r²SCAN+rVV10 run on AgLaBaTe₂Se (#63) finished: shear modulus = 24.2 GPa, modulus of elasticity in tension = 60.9 GPa, Poisson ratio (ν) = 0.26, density ρ = 6.24 g/cc, hydrostatic bulk modulus = 42.3 GPa, Ranganathan–Ostoja-Starzewski anisotropy index = 0.24
r²SCAN run on kappa-Mo₄Hf₉B finished: shear modulus = 68.3 GPa, modulus of elasticity in tension = 178 GPa, Poisson ratio (ν) = 0.30, density ρ = 12.4 g/cc, hydrostatic bulk modulus = 150 GPa, Ranganathan–Ostoja-Starzewski anisotropy index = 0.05
r²SCAN+rVV10 run on SnBeSb₂ (#122) finished: shear modulus = 34.7 GPa, modulus of elasticity in tension = 85.6 GPa, Poisson ratio (ν) = 0.23, density ρ = 5.54 g/cc, hydrostatic bulk modulus = 53.8 GPa, Ranganathan–Ostoja-Starzewski anisotropy index = 0.37
r²SCAN+U run on LaMgMnSnO6 (Pc) finished: shear modulus = 69.1 GPa, modulus of elasticity in tension = 179 GPa, Poisson ratio (ν) = 0.29, density ρ = 6.00 g/cc, hydrostatic bulk modulus = 138 GPa, Ranganathan–Ostoja-Starzewski anisotropy index = 0.34
r²SCAN run on Zr2TiN2 (C2/m) finished: shear modulus = 123 GPa, modulus of elasticity in tension = 306 GPa, Poisson ratio (ν) = 0.25, density ρ = 6.36 g/cc, hydrostatic bulk modulus = 203 GPa, Ranganathan–Ostoja-Starzewski anisotropy index = 0.11
r²SCAN run on Ni₂Fe (#71) finished: shear modulus = 85.5 GPa, modulus of elasticity in tension = 225 GPa, Poisson ratio (ν) = 0.32, density ρ = 8.76 g/cc, hydrostatic bulk modulus = 202 GPa, Ranganathan–Ostoja-Starzewski anisotropy index = 1.7; vs observed: Ni2Fe (awaruite, Pm-3m): density 8.1 g/cm³ (natural mineral, specific gravity, minor Co, S and SiO2)
r²SCAN run on Au₄Ag (#71) finished: shear modulus = 23.8 GPa, modulus of elasticity in tension = 67.6 GPa, Poisson ratio (ν) = 0.42, density ρ = 17 g/cc, hydrostatic bulk modulus = 145 GPa, Ranganathan–Ostoja-Starzewski anisotropy index = 0.96
r²SCAN run on ReO3-type molybdenum trioxide (#221) finished: shear modulus = 124 GPa, modulus of elasticity in tension = 316 GPa, Poisson ratio (ν) = 0.27, density ρ = 4.39 g/cc, hydrostatic bulk modulus = 232 GPa, Ranganathan–Ostoja-Starzewski anisotropy index = 2.6; vs observed: MoO3 (Pnma): density 4.69 g/cm³ (298 K)
r²SCAN run on Rh₃Y₂Sb (#194) finished: shear modulus = 56.7 GPa, modulus of elasticity in tension = 150 GPa, Poisson ratio (ν) = 0.32, density ρ = 8.93 g/cc, hydrostatic bulk modulus = 143 GPa, Ranganathan–Ostoja-Starzewski anisotropy index = 1.2
r²SCAN run on LaMoO5 (P21/c) finished: shear modulus = 18.5 GPa, modulus of elasticity in tension = 49.0 GPa, Poisson ratio (ν) = 0.33, density ρ = 4.56 g/cc, hydrostatic bulk modulus = 39.3 GPa, Ranganathan–Ostoja-Starzewski anisotropy index = 3.2
r²SCAN+rVV10 run on silver gallium selenide (AgGaSe₂) (#115) finished: shear modulus = 16.8 GPa, modulus of elasticity in tension = 46.1 GPa, Poisson ratio (ν) = 0.37, density ρ = 5.70 g/cc, hydrostatic bulk modulus = 60.6 GPa, Ranganathan–Ostoja-Starzewski anisotropy index = 1.2; vs observed: AgGaSe2 (chalcopyrite, I-42d): density 5.7 g/cm³ (298 K), bulk modulus 65 GPa
r²SCAN run on TmCd3 (Cmcm) finished: shear modulus = 30.6 GPa, modulus of elasticity in tension = 79.5 GPa, Poisson ratio (ν) = 0.30, density ρ = 9.28 g/cc, hydrostatic bulk modulus = 65.3 GPa, Ranganathan–Ostoja-Starzewski anisotropy index = 0.77
r²SCAN+rVV10 run on arsenic triselenide (As₂Se₃) (#2) finished: shear modulus = 6.4 GPa, modulus of elasticity in tension = 17.1 GPa, Poisson ratio (ν) = 0.33, density ρ = 4.63 g/cc, hydrostatic bulk modulus = 15.6 GPa, Ranganathan–Ostoja-Starzewski anisotropy index = 8.1; vs observed: As2Se3 (amorphous): shear modulus 7 GPa, bulk modulus 14 GPa (adiabatic); As2Se3 (amorphous, glass): Young's modulus 18.3 GPa, Poisson's ratio 0.288, density 4.64 g/cm³
r²SCAN+U run on VSn₂Ba₃O₉ (#12) finished: shear modulus = 103 GPa, modulus of elasticity in tension = 255 GPa, Poisson ratio (ν) = 0.23, density ρ = 6.91 g/cc, hydrostatic bulk modulus = 160 GPa, Ranganathan–Ostoja-Starzewski anisotropy index = 0.02
r²SCAN run on Dy₂OSeF₂ (#176) finished: shear modulus = 56.3 GPa, modulus of elasticity in tension = 143 GPa, Poisson ratio (ν) = 0.27, density ρ = 8.02 g/cc, hydrostatic bulk modulus = 100 GPa, Ranganathan–Ostoja-Starzewski anisotropy index = 0.07
r²SCAN run on Ga₆Ir₇Zr₄ (#229) finished: shear modulus = 100 GPa, modulus of elasticity in tension = 259 GPa, Poisson ratio (ν) = 0.29, density ρ = 12.9 g/cc, hydrostatic bulk modulus = 205 GPa, Ranganathan–Ostoja-Starzewski anisotropy index = 0.00
r²SCAN run on YLa₂Ca (#166) finished: shear modulus = 14.6 GPa, modulus of elasticity in tension = 36.3 GPa, Poisson ratio (ν) = 0.25, density ρ = 4.45 g/cc, hydrostatic bulk modulus = 23.9 GPa, Ranganathan–Ostoja-Starzewski anisotropy index = 2.4
r²SCAN run on Rh₂NbYSb₂ (#31) finished: shear modulus = 60.6 GPa, modulus of elasticity in tension = 157 GPa, Poisson ratio (ν) = 0.30, density ρ = 8.24 g/cc, hydrostatic bulk modulus = 129 GPa, Ranganathan–Ostoja-Starzewski anisotropy index = 0.00
r²SCAN run on Al₂Ag₃Sc (#194) finished: shear modulus = 38.9 GPa, modulus of elasticity in tension = 103 GPa, Poisson ratio (ν) = 0.32, density ρ = 6.67 g/cc, hydrostatic bulk modulus = 96.3 GPa, Ranganathan–Ostoja-Starzewski anisotropy index = 0.33
r²SCAN+rVV10 run on SnCaSr₂Se₄ (#10) finished: shear modulus = 30.4 GPa, modulus of elasticity in tension = 75.9 GPa, Poisson ratio (ν) = 0.25, density ρ = 4.72 g/cc, hydrostatic bulk modulus = 50.3 GPa, Ranganathan–Ostoja-Starzewski anisotropy index = 1.0
r²SCAN+rVV10 run on C₁₀H₁₈O₄Sn₂ (#2) finished: shear modulus = 6.8 GPa, modulus of elasticity in tension = 17.5 GPa, Poisson ratio (ν) = 0.28, density ρ = 2.15 g/cc, hydrostatic bulk modulus = 11.5 GPa, Ranganathan–Ostoja-Starzewski anisotropy index = 10
r²SCAN run on AlZnCa₃ (#63) finished: shear modulus = 17.9 GPa, modulus of elasticity in tension = 44.6 GPa, Poisson ratio (ν) = 0.24, density ρ = 2.46 g/cc, hydrostatic bulk modulus = 28.9 GPa, Ranganathan–Ostoja-Starzewski anisotropy index = 0.64
r²SCAN run on Pd₆Ni₂V (#12) finished: shear modulus = 69.3 GPa, modulus of elasticity in tension = 184 GPa, Poisson ratio (ν) = 0.33, density ρ = 10.8 g/cc, hydrostatic bulk modulus = 177 GPa, Ranganathan–Ostoja-Starzewski anisotropy index = 1.0
r²SCAN run on SrSnSi3O9 (P-6c2) finished: shear modulus = 55.1 GPa, modulus of elasticity in tension = 143 GPa, Poisson ratio (ν) = 0.30, density ρ = 3.85 g/cc, hydrostatic bulk modulus = 118 GPa, Ranganathan–Ostoja-Starzewski anisotropy index = 0.03
r²SCAN+rVV10 run on ordered CdSnSb₀.₅As₁.₅ (#5) finished: shear modulus = 23.6 GPa, modulus of elasticity in tension = 61.9 GPa, Poisson ratio (ν) = 0.31, density ρ = 5.69 g/cc, hydrostatic bulk modulus = 53.9 GPa, Ranganathan–Ostoja-Starzewski anisotropy index = 0.74
r²SCAN+U+rVV10 run on titanium(III) oxychloride (TiOCl) (#59) finished: shear modulus = 28.3 GPa, modulus of elasticity in tension = 69.6 GPa, Poisson ratio (ν) = 0.23, density ρ = 3.21 g/cc, hydrostatic bulk modulus = 29.7 GPa, Ranganathan–Ostoja-Starzewski anisotropy index = 4.3; vs observed: density 3.14 g/cm³ (FeOCl type, 293 K, pycnometry), bulk modulus 31 GPa (orthorhombic layered oxyhalide, ambient-pressure phase, 300 K, synchrotron x-ray powder diffraction)
r²SCAN run on AlNiY (#189) finished: shear modulus = 37.7 GPa, modulus of elasticity in tension = 100 GPa, Poisson ratio (ν) = 0.33, density ρ = 5.35 g/cc, hydrostatic bulk modulus = 98.4 GPa, Ranganathan–Ostoja-Starzewski anisotropy index = 1.2
r²SCAN+U run on manganese carbonate (MnCO₃) (#13) finished: shear modulus = 34.8 GPa, modulus of elasticity in tension = 94.4 GPa, Poisson ratio (ν) = 0.35, density ρ = 3.56 g/cc, hydrostatic bulk modulus = 105 GPa, Ranganathan–Ostoja-Starzewski anisotropy index = 1.9; vs observed: MnCO3 (R-3c): bulk modulus 107 GPa; MnCO3 (hexagonal, R-3c): density 3.7 g/cm³ (298 K)
r²SCAN run on MnCaBaS₃ (#62) finished: shear modulus = 24.3 GPa, modulus of elasticity in tension = 62.8 GPa, Poisson ratio (ν) = 0.29, density ρ = 3.72 g/cc, hydrostatic bulk modulus = 49.9 GPa, Ranganathan–Ostoja-Starzewski anisotropy index = 0.48
r²SCAN run on ZnPtMg₃ (#59) finished: shear modulus = 26.8 GPa, modulus of elasticity in tension = 71.0 GPa, Poisson ratio (ν) = 0.33, density ρ = 6.01 g/cc, hydrostatic bulk modulus = 67.4 GPa, Ranganathan–Ostoja-Starzewski anisotropy index = 0.72
r²SCAN run on Co₄B₃ (#15) finished: shear modulus = 132 GPa, modulus of elasticity in tension = 339 GPa, Poisson ratio (ν) = 0.28, density ρ = 7.72 g/cc, hydrostatic bulk modulus = 261 GPa, Ranganathan–Ostoja-Starzewski anisotropy index = 0.37
r²SCAN run on La2Pd4GeP3 (P-4m2) finished: shear modulus = 43.6 GPa, modulus of elasticity in tension = 117 GPa, Poisson ratio (ν) = 0.35, density ρ = 7.88 g/cc, hydrostatic bulk modulus = 127 GPa, Ranganathan–Ostoja-Starzewski anisotropy index = 0.14